First-principles data

Within DFT-PBEsol, InNa5Se2S2 (#4) (uniaxially strained by +1% along [001]) is found to have a unit-cell parameter a of 6.800 Å, a length of lattice vector b of 9.046 Å, a lattice parameter c of 7.977 Å, a theoretical density of 3.058 g cm⁻³, a mean NN distance of 2.662 Å and a shortest Na–neighbor distance in the first coordination shell of 2.719 Å.

Within DFT-r2SCAN, BaSbBr (#69) is found to have a density of states within about 0.2 eV of the Fermi energy of 0.644 states/eV per atom.

Within DFT-PBEsol, CuPt-ordered GaAs0.5Sb0.5 is found to have a volume per atom of 25.6 Å³/atom.

FeBi2LaO6 (#146) (20 GPa) was studied in PBE0, where its net magnetic moment μ equals 0.50 μ_B/atom.

Within DFT-PBEsol, PdPtFe2 (#47) is found to have a theoretical density of 12.88 g cm⁻³, a mean NN distance of 2.648 Å, a unit-cell parameter a of 2.679 Å, a length of lattice vector b of 3.708 Å, a lattice parameter c of 5.362 Å and an average Pd-site bond length (12 nearest neighbors) of 2.665 Å.

Within DFT-PBE, TiCsICl2 (#123) (uniaxially strained by -2.25% along [100]) is found to have a net magnetic moment μ of 0.40 μ_B/atom.

ScGaAl2N4 (P-42m) (+1.5% shear strain between [001] and [100]) was studied in SevenNet-l3i5+D3(BJ) (machine-learned potential), where its ΔE vs. the undeformed cell equals 0.835 meV per atom and its shear component of the stress tensor equals 1.536 GPa.

Within MACE-MPA-0+D3(BJ) (machine-learned potential), Ti2Si2N4SO (#8) is found to have a volume per atom of 13.0 Å³/atom.

Within DFT-r2SCAN, InAgCd2 (#216) is found to have a volume per atom of 21.5 Å³/atom.

In experiments on Sn (I41/amd) at ambient pressure, the volume is 27.06 Å³/atom (298 K, diffraction). beta-Sn (I41/amd) (at 3 GPa) was studied in DFT-PBEsol, where its volume per atom equals 25.5 Å³/atom.

Experimentally, MgAg (beta', Pm-3m) has a bulk modulus of 64.8 GPa (single crystal, 350 K, from single-crystal elastic constants). Within SevenNet-0 (machine-learned potential), MgAg (R-3m) is found to have a bulk modulus K of 54 GPa.

ReSTe (#160) was studied in LDA+SOC, where its density of states within about 0.2 eV of the Fermi energy equals 0.802 states/eV per atom and its avg. Fermi velocity v_F equals 2.688 10⁵ m/s.

AlScTe2H2 (#25) was studied in SevenNet-l3i5 (machine-learned potential), where its E_f equals -0.36 eV/atom.

Within DFT-PBE, AuLiS2 (#1) is found to have a theoretical density of 5.477 g cm⁻³, a mean NN distance of 2.391 Å, a unit-cell parameter a of 7.024 Å, a length of lattice vector b of 7.323 Å and a lattice parameter c of 7.729 Å.

Sc2GaN3 (P-3m1) (+1.2% biaxial strain in the (0001) plane) was studied in DFT-r2SCAN, where its conduction-band effective mass equals 0.43 m₀.

PbZn2PBi (#99) was studied in SCAN, where its volume per atom equals 25.2 Å³/atom.

Within DFT-r2SCAN, Ru2TaTi (#123) is found to have a density of states within about 0.2 eV of the Fermi energy of 0.707 states/eV per atom and an avg. Fermi velocity v_F of 3.570 10⁵ m/s.

Within DFT-r2SCAN, KScHf2O6 (Amm2) is found to have a calculated bandgap of 3.90 eV.

Within DFT-PBEsol, cubic perovskite PbKCl3 is found to have a lowest optical-branch frequency at the BZ center (negative for an imaginary mode) of -67.73 cm-1.

Within EAM (force field), AlAg (#187) ((0001) biaxial strain, ε = -2%) (remark: doubtful: it relaxed to a cell whose proportions differ from the given one's by over 8%) is found to have a ΔE vs. the undeformed cell of 9.724 meV per atom and a mean in-plane stress (negative in compression) of -4.858 GPa.

Within DFT-PBEsol, SnFe3 (#194) (spin polarization neglected) (remark: doubtful) is found to have a ΔE relative to the FM-initialized calculation of 410.2 meV per Fe atom.

Pd2AgAu (Fm-3m) was studied in PET-OMat-S (machine-learned potential), where its volume per atom equals 16.6 Å³/atom.

wurtzite Si0.5Ge0.5 (uniaxially strained by -2.4% along [0001]) was studied in DFT-PBE, where its volume per atom equals 21.7 Å³/atom.

Sc2Se2Te (R3m) (-1.5% biaxial strain in the (0001) plane) was studied in PBE+D3(BJ), where its strain perpendicular to the (0001) plane equals 0.805 %.

Within DFT-PBEsol, MoTiPb2O6 (#225) is found to have a density of states within about 0.2 eV of the Fermi energy of 0.409 states/eV per atom.

ordered Sn0.5Si0.5O2 (#216) was studied in AM05, where its E_f equals -1.83 eV/atom.

Within DFT (LDA), Ta3Nb3Sn2 (Pmm2) (-2% uniaxial strain along [100]) is found to have a density of states within about 0.2 eV of the Fermi energy of 1.084 states/eV per atom.

NbTi3O8 (C2/m) (+2.4% biaxial strain in the (001) plane) was studied in DFT-PBE, where its unit-cell parameter a equals 9.638 Å, its length of lattice vector b equals 6.128 Å, its lattice parameter c equals 4.571 Å, its theoretical density equals 4.483 g cm⁻³, its mean NN distance equals 2.004 Å and its shortest Nb–neighbor distance in the first coordination shell equals 2.011 Å.

As measured, unstrained TiBaSi3O9 (P-6c2) has a volume of 13.31 Å³/atom (diffraction). Within rigid-ion Morse (force field), benitoite-type TiBaSi3O9 ((10-10) biaxial strain, ε = -0.5%) is found to have a volume per atom of 13.7 Å³/atom.

Within WC, ZrAs (F-43m) is found to have a bulk modulus K of 81 GPa.

Within PBE+D3(BJ), Al4Cu3Ag3La2 (#38) (uniaxially strained by +0.8% along [010]) is found to have a density of states within about 0.4 eV of the Fermi energy of 0.437 states/eV per atom.

Within PET-MAD-S 1.6 (machine-learned potential), Cd3ZnTe4 (Cm) is found to have an E_f of -0.57 eV/atom.